PBEsol+SOC predicts that MgAg [R-3m] ((0001) biaxial strain, ε_∥ = -4.5%, ε_⊥ = 0) has a N(E) within ~0.2 eV of E_F of 0.310 states/eV per atom and a mean Fermi velocity ⟨v_F⟩ of 10.39 10⁵ m/s.

PBEsol predicts that Au3CuSn4 [P-3m1] has a N(E) within ~0.2 eV of E_F of 0.349 states/eV per atom.

vdW-DF-cx gives ReSTe [R3m] (at p = 2 GPa) a N(E) within ~0.2 eV of E_F of 0.711 states/eV per atom and a mean Fermi velocity ⟨v_F⟩ of 3.409 10⁵ m/s.

PBE gives an isolated sheet of CuMgO2 a N(E) within ~0.2 eV of E_F of 0.423 states/eV per atom.

WC predicts that ZrTi3Si4 [Pmmm] has a N(E) within ~0.2 eV of E_F of 0.576 states/eV per atom.

AM05 predicts that PtCoGeSi [Pmc21] (-4.5% [100] uniaxial strain) has a N(E) within ~0.2 eV of E_F of 0.312 states/eV per atom.

PBE predicts that AgSn2 [P6/mmm] has a N(E) within ~0.2 eV of E_F of 0.448 states/eV per atom and a mean Fermi velocity ⟨v_F⟩ of 9.182 10⁵ m/s.

LDA gives KMnP [P4/nmm] (-1.5% (001) biaxial strain) (remark: not the ground state) a N(E) within ~0.2 eV of E_F of 0.752 states/eV per atom, a spin polarisation of the electronic states near the Fermi level of -41.52 % and a highest spin magnetic moment among all atomic sites of 1.681 μ_B. When unstrained KMnP (P4/nmm) is measured, the ordered moment is 3.96 μB (powder, for Mn, 12 K, neutron diffraction).

PBEsol predicts that FeNiAgPb [P4mm] has a N(E) within ~0.2 eV of E_F of 1.033 states/eV per atom, a mean Fermi velocity ⟨v_F⟩ of 2.735 10⁵ m/s, a spin polarisation of the electronic states near the Fermi level of -62.27 % and a highest spin magnetic moment among all atomic sites of 2.772 μ_B.

WC gives PdNiPb [P4/nmm] (on the lattice of PdNiGe) a N(E) within ~0.2 eV of E_F of 0.224 states/eV per atom.

r²SCAN predicts that W2TaN3 [P-6m2] has a N(E) within ~0.2 eV of E_F of 0.443 states/eV per atom.

PW91 predicts that Si3CGe2 [P3m1] (-4.5% biaxial strain in the (0001) plane) has a N(E) within ~0.2 eV of E_F of 0.241 states/eV per atom.

AM05 gives TaMo3C4 [Pm-3m] (on the lattice of TaV3C4) (remark: doubtful) a N(E) within ~0.2 eV of E_F of 0.496 states/eV per atom.

PBEsol predicts that ZrTiSi4 [Amm2] (at p = 4 GPa) has a N(E) within ~0.2 eV of E_F of 0.226 states/eV per atom.

MS2 predicts that L10 PtZn [P4/mmm] has a N(E) within ~0.2 eV of E_F of 0.226 states/eV per atom and a mean Fermi velocity ⟨v_F⟩ of 11.41 10⁵ m/s.

r²SCAN gives Heusler Co2MnSi [Fm-3m] a N(E) within ~0.2 eV of E_F of 0.277 states/eV per atom, a mean Fermi velocity ⟨v_F⟩ of 5.728 10⁵ m/s, a spin polarisation of the electronic states near the Fermi level of 99.17 %, a Voigt–Reuss–Hill shear modulus of 129.8 GPa, an aggregate Young's modulus Y (VRH) of 329.2 GPa and an elastic stiffness coefficient c11 of 355.4 GPa.